Poisson's ratio: calculated and measured

enstatite (MgSiO3). Calculations give 0.21 with r2SCAN. In the lab it is 0.215 (295 K, Voigt-Reuss-Hill average of measured elastic constants) and 0.22 (enstatite).

spinel Si3N4. Calculations give 0.167 with LDA, 0.176 with PBEsol and 0.17 with r2SCAN. Measurements give 0.28 (γ, 298 K) and 0.1793 (cubic spinel (gamma), ceramic, Brillouin scattering).

rock-salt AgCl (Fm-3m). Calculations give 0.435 with PBEsol, 0.407 with HSE06 and 0.423 with PBE. Measurements give 0.41 (cerargyrite) and 0.413 (rock salt, 300 K, Hill average of single-crystal constants, ultrasonic pulse).

cubic perovskite KNiF3. Calculations give 0.275 with r2SCAN, 0.299 with LDA and 0.274 with PBE0. Measurements give 0.273 (perovskite, 298 K, Hill average of measured single-crystal constants, ultrasonic pulse).

Nb4AlC3 MAX phase. Calculations give 0.22 with HSE06, 0.22 with r2SCAN and 0.222 with PBE. Experiment gives 0.2 (413 MAX phase).

Ba-I. Calculations give 0.233 with PBE, 0.235 with HSE06 and 0.256 with PBE0. Experiment gives 0.28 (A2, 298 K) and 0.276 (bcc (A2)).

c-Si. Calculations give 0.225 with LDA, 0.213 with r2SCAN and 0.216 with HSE06. In the lab it is 0.22 (298 K), 0.23 (polycrystal), 0.28 (cubic) and 0.279.

Eu2O3 (C2/m). Calculations give 0.31 with r2SCAN. Experiment gives 0.26 (polycrystal, 94% dense, sonic resonance).